formula, space group, system, theory, remark, result, lab value
W2Ag(11-20) slab, P-3m1, 4.6 Å film, LDA, -, calculated band gap 0.00 eV, -
InGaSb2(11-20) slab, P3m1, 8.9 Å film, PBEsol, -, ionization potential 4.78 eV, -
TaMoSe2Te2, P3m1, "I(Te) center (next to 3 Ta), 1 in 8", rev-vdW-DF2, -, density of states within about 0.4 eV of the Fermi level 0.292 states/eV per atom, -
TiGeSi, Fdd2, "Al(Si) center, 1 in 12", r²SCAN, doubtful: it includes the strain energy of another functional's geometry, substitution energy 0.05 eV, -
FeB-type TiSi(010) slab, -, 3.6 Å film, PBEsol, -, mean distance to the nearest neighbour 2.470 Å; distance between the film's outermost nuclei 2.096 Å; shortest distance between two atoms 2.383 Å, -
MgZn3O4, P-43m, -, PBE, -, calculated widest gap near the Fermi level 1.306 eV; calculated gap between filled and empty levels 1.306 eV, "Mg0.25Zn0.75O (alloy, wurtzite, P63mc): band gap 3.8 eV (film, 300 K, optical absorption)"
ferroelectric NaNO2(110) slab, -, 12.1 Å film, MACE-MPA-0 (machine-learned potential), -, surface energy 0.19 J/m², -
Ge7C, P3m1, "C(i)⁰ center, 32-atom cell, C-rich", LDA, doubtful: it includes the strain energy of another functional's geometry, formation energy 0.63 eV, -
HfSiO4, P21, -, r²SCAN, -, calculated widest gap near the Fermi level 5.269 eV; calculated gap between filled and empty levels 5.269 eV, HfSiO4 (amorphous): band gap 6.0 eV
K2MgNiF6, P4/mmm, -, optB86b-vdW+U, -, net magnetic moment 0.20 μB per atom, -
MgSnO2, Pm, "neutral Mg vacancy (site 2 of 3), 24-atom cell, from the pure elements", rev-vdW-DF2, -, formation energy 4.62 eV, -
Hf3S5Se, Cm, -, rVV10, -, hole mass (harmonic mean over directions) 0.552 m_e, -